With LDA, we obtain for cubic PbTiO3 in Pm-3m a computed E<sub>gap</sub> of 1.51 eV. With PBE, we obtain for Co<sub>2</sub>NiAl<sub>3</sub> intermetallic in P-3m1 a density of states N(E) averaged over approximately E<sub>F</sub> ± 0.2 eV of 0.454 states/eV per atom, a spin polarization around the Fermi energy of 18.42 % and a largest single-site spin moment (m<sub>max</sub>) of 0.524 Bohr magnetons. With r²SCAN+SOC, we obtain for GaAl<sub>2</sub>AsSb<sub>2</sub> in Cm a volume of 27.0 Å³/atom. Calculations on epsilon-FeSi-type nickel monosilicide (under biaxial strain of +2% in the (001) plane, other dimensions fixed) with LDA yield a computed E<sub>gap</sub> of 0.00 eV. Experiment gives unstrained NiSi (Pnma) a band gap of 0 eV (a metal, no gap). With LAK, we obtain for glaserite-type K<sub>3</sub>NaCr<sub>2</sub>O<sub>8</sub> ((10-10)-plane biaxial strain: +2%) an electron effective mass m* of 4.25 m_0. Calculations on Zr<sub>2</sub>PtNiSi<sub>4</sub> (zirconium platinum nickel silicide) in Pm with PET-OMat-S (machine-learned potential) yield a formation energy of -0.66 eV per atom. Calculations on RbFeZr2O6 in Amm2 (on the lattice of KFeZr2O6) with PBEsol yield a largest single-site spin moment (m<sub>max</sub>) of 3.506 Bohr magnetons. With PBEsol, we obtain for lithium metaplumbate (Li<sub>2</sub>PbO<sub>3</sub>) in C2/c a calculated density of 6.968 g cm⁻³, a mean nearest-neighbor separation of 2.155 Å, a unit cell dimension a of 5.389 Å, a unit-cell parameter b of 9.294 Å, a c-axis lattice parameter of 5.464 Å and a β (conventional cell) of 110.4 °. As measured, it has a = 5.45, b = 9.26, c = 5.48 Å (on the paper's own axes). Calculations on Hf<sub>4</sub>PtZn intermetallic in C2/m with SevenNet-l3i5 (machine-learned potential) yield a volume of 19.8 Å³/atom. Calculations on Sn<sub>2</sub>SSe<sub>3</sub> in P-3m1 (under biaxial strain of +1% in the (0001) plane, other dimensions fixed) with LDA yield a computed lowest direct band-gap energy E<sub>dir</sub> of 0.863 eV. With PET-OMat-S (machine-learned potential), we obtain for B4PN3 in P-43m a B<sub>0</sub> of 281 GPa. Calculations on Li6CTe in P-6m2 with r2SCAN (remark: doubtful) yield a c-axis lattice parameter of 7.735 Å and an average distance from the Te site to its 11 nearest neighbors of 2.852 Å. With rev-vdW-DF2, we obtain for Ge<sub>2</sub>Ga<sub>2</sub>Se<sub>5</sub> in P-3m1 a computed E<sub>gap</sub> of 0.00 eV. With r2SCAN, we obtain for TiNbSi<sub>2</sub> (titanium niobium silicide) in Pmmm (uniaxial strain ε = +3% along [010]) a volume of 15.2 Å³/atom. With RPBE, we obtain for PbGeSSe in Pmn2<sub>1</sub> (lattice fixed to that of SnGeSSe) a computed lowest direct band-gap energy E<sub>dir</sub> of 0.978 eV. Calculations on InAl3P4 in P3m1 (+3% biaxial strain in the (11-20) plane) with PBE yield an orientationally averaged effective hole mass (harmonic average) of 0.333 m_0, a strain energy E<sub>s</sub> of 18.68 meV atom⁻¹ and an average in-plane stress (tensile positive) of 4.453 GPa.